Computed values

Q: What does PBE give for a sheet of ordered Hf0.5Zr0.5SeTe?
A: The lattice parameter a is 3.877 Å, the b lattice parameter is 6.711 Å, the mean NN distance is 2.755 Å and the thickness between the outermost atoms is 3.365 Å.

Task: estimate the r²SCAN result for monoclinic Ge3 O8 Ti1 (C2/m, no. 12) (+1% biaxial strain in the (010) plane).
Answer: distance from oxygen to the furthest atom in its first coordination sphere 1.996 Å and lattice strain Δd/d_0 of the (010) planes -0.621 %

Q: What does HSE06 give for cubic ordered BaZr0.5Ti0.5O3 (Fm-3m, no. 225) (at 2.5 GPa)?
A: The calculated minimum direct band gap is 3.852 eV.

Task: estimate the PBE+U result for cubic Ba1 Bi1 Na1 O6 Ti1 (F-43m, no. 216) (at 12 GPa) (remark: doubtful).
Answer: directionally averaged hole effective mass (harmonic mean) 1.274 m0

Q: What does rVV10 give for HfSiCSn (P3m1)?
A: The mean atomic volume is 18.4 Å3/atom.

Task: estimate the PBE result for Cd4Ni2Se3Te3 (Pm).
Answer: ΔH_f -0.29 eV/atom

Task: estimate the PBEsol result for orthorhombic Ge1 Hf1 O8 Sn2 (Pmmm, no. 47) (+1.6% biaxial strain in the (100) plane).
Answer: distance from germanium to the furthest atom in its first coordination sphere 1.987 Å and lattice strain Δd/d_0 of the (100) planes -1.007 %

Task: estimate the PBE+D3(BJ) result for monoclinic Hf1 Pt1 Se4 (P2/m, no. 10).
Answer: mean Hf-site bond distance (CN = 6) 2.662 Å

Experiment gives unstrained AlAs (F-43m) a band gap of 2.23 eV.
Task: estimate the PBEsol result for zinc-blende AlAs (F-43m) (+1.6% biaxial strain in the (110) plane, other dimensions held).
Answer: calculated band gap 1.31 eV

Task: estimate the WC result for hexagonal Mn1 Te1 (P63/mmc, no. 194) (+2.4% biaxial strain in the (0001) plane).
Answer: net spin moment 1.11 μ_B/atom

Task: estimate the PBE+D3(BJ) result for monoclinic Ag1 Al1 Br2 Cl2 (Cm, no. 8).
Answer: CBM effective mass 0.35 m0

As measured, unstrained SrSnO3 (Pnma) has a volume of 13.13 Å³/atom (diffraction).
Q: What does PET-OMat-S+D3(BJ) (machine-learned potential) give for cubic perovskite SrSnO3 (+1% uniaxial strain along [111])?
A: The mean atomic volume is 13.7 Å3/atom.

Q: What does PBEsol give for trigonal Al4 In2 N5 P1 (P3m1, no. 156) (-0.5% biaxial strain in the (0001) plane)?
A: The lattice parameter a is 3.335 Å, the c-axis length is 16.64 Å, the ρ is 4.541 g/cc, the mean NN distance is 1.955 Å, the distance from aluminum to the closest atom in its first coordination shell is 1.863 Å and the distance from aluminum to the furthest atom in its first coordination sphere is 2.003 Å.

Task: estimate the PBE result for half-Heusler LuNiSb (F-43m) (+3.6% biaxial strain in the (111) plane, other dimensions held) (remark: doubtful: the gap is so narrow that the bands may be crossed or inverted).
Answer: calculated band gap 0.06 eV

Q: What does PBE give for a sheet of Te2 V1?
A: The vacuum work function is 4.47 eV.

As measured, unstrained AgGaO2 (3-layer polytype, R-3m) has a highest zone-centre phonon of 674 cm⁻¹ (powder, Raman).
Task: estimate the PET-MAD-S 1.6+D3(BJ) (machine-learned potential) result for 2H-AgGaO2 (P63/mmc, no. 194) (-3.6% biaxial strain in the (0001) plane, other dimensions held) (remark: without LO-TO splitting).
Answer: top zone-centre optical mode 735 1/cm

In experiments on unstrained Nb1 O4 Y1 (C2/c), the optical gap is 4.3 eV (luminescence excitation spectrum).
Task: estimate the r²SCAN result for monoclinic Nb1 O4 Y1 (P21, no. 4) (+2.25% uniaxial strain along [001], other dimensions held).
Answer: calculated band gap 3.21 eV

Task: estimate the r²SCAN result for rhombohedral ordered PdGe0.25Si0.75 (R3, no. 146).
Answer: density of states N(E) averaged over approximately E_F ± 0.2 eV 0.280 states/eV per atom

Q: What does PBE give for orthorhombic ordered InAs0.5Sb0.5 (C222, no. 21)?
A: The mean atomic volume is 25.9 Å3/atom.

Task: estimate the PBE result for tetragonal S3 W1 (P4/nmm, no. 129).
Answer: ρ 3.506 g/cc, mean NN distance 2.227 Å, lattice parameter a 6.368 Å, c-axis length 6.540 Å and average first-shell bond length around the S site 2.287 Å

Q: What does PBEsol give for a sheet of Nb1 S4 W1 (on the lattice of NbWSe4)?
A: The mean NN distance is 2.432 Å, the thickness between the outermost atoms is 3.046 Å and the mean S-site bond distance (CN = 3) is 2.454 Å.

Q: What does PBE give for orthorhombic ordered Hf0.25Zr0.25Ti0.5O2 (C222, no. 21) (+4.5% biaxial strain in the (001) plane, other dimensions held) (remark: doubtful)?
A: The directionally averaged hole effective mass (harmonic mean) is 3.784 m0.

Task: estimate the MACE-MPA-0 (machine-learned potential) result for rhombohedral As3 Ga7 N3 Sb1 (R3m, no. 160).
Answer: bulk modulus B_0 68 GPa

Q: What does RPBE give for fluorite-type PtAl2 (remark: without LO-TO splitting)?
A: The top zone-centre optical mode is 281 1/cm.

Q: What does r²SCAN+D3(BJ) give for a sheet of S1 Sb2 Se1 Te1 (remark: doubtful)?
A: The IP is 5.07 eV.

Task: estimate the HSE06@PBE result for a sheet of ordered MoS1.5Se0.5 (+2% biaxial strain in its plane) (remark: doubtful).
Answer: E_vac − E_CBM 4.12 eV

Task: estimate the vdW-DF-cx result for Zr2InC MAX phase (P63/mmc).
Answer: calculated band gap 0.00 eV

Task: estimate the PBEsol result for D022 NbAl3 (+2.25% biaxial strain in the (001) plane, other dimensions held) (remark: without LO-TO splitting).
Answer: top zone-centre optical mode 326 1/cm

Task: estimate the PBE result for orthorhombic Mn1 O4 V1 (Cmmm, no. 65).
Answer: maximum spin magnetic moment on a single atom 2.817 Bohr magnetons

Q: What does GW (G0W0 from PBE) give for Al4P3N (P-43m)?
A: The calculated minimum direct band gap is 1.338 eV.

Q: What does MACE-MPA-0 (machine-learned potential) give for rhombohedral ordered Ga0.5Al0.5Sb0.75As0.25 (R3m, no. 160)?
A: The lowest ω_opt(Γ) (< 0 if imaginary) is 40.62 1/cm.

Measurements on Si0.5Ge0.5 (alloy, amorphous) find an optical gap of 1.43 eV (film, hydrogenated a-Si,Ge:H, about 50 at.% Ge, magnetron sputtered, Tauc plot).
Q: What does PBE give for SiGe (P3m1) (-1.5% uniaxial strain along [1-100])?
A: The calculated band gap is 0.29 eV.